Er6Zn23 (Fm-3m): calculated and measured properties

Volume. Calculations give 16.7 Å³/atom with r2SCAN meta-GGA. Experiment gives 17.37 Å³/atom (diffraction).